* zirconium sulfocarbide MAX phase, v_S×, simulation box of 32 atoms: DFT (PBEsol) mean outward relaxation of the nearest neighbours around the defect 0.007 Å, displacement d_max of the most displaced host atom 0.026 Å
* Ge (P43212), (001) surface, 10.7 Å film, hydrogen-capped: r2SCAN meta-GGA E_vac − E_VBM 5.27 eV
* SnSiGe2 (P-4m2): DFT (PBEsol) atomic volume 25.2 Å3/atom
* AlBN2(11-20) slab (No. 156), 5.7 Å slab: r2SCAN meta-GGA E_vac − E_VBM 5.27 eV
* PbCdTe2 (No. 166): DFT-LDA (remark: doubtful: it includes the strain energy of another functional's geometry) E_f -0.31 eV atom⁻¹
* chalcopyrite copper indium selenide(110) slab, 4.2 Å slab: DFT (PBE) E_vac − E_VBM 5.30 eV; vs measured: CuInSe2 (I-42d): ionisation energy = 5.65 eV (single crystal, (011) face, photoelectron spectroscopy)
* C1b MnPtSb(110) slab, 6.6 Å slab: DFT (PBEsol) work function Φ 4.44 eV
* LaScAl2O6(100) slab (No. 44), 8.0 Å slab: r2SCAN meta-GGA surface formation energy 1.76 J m⁻²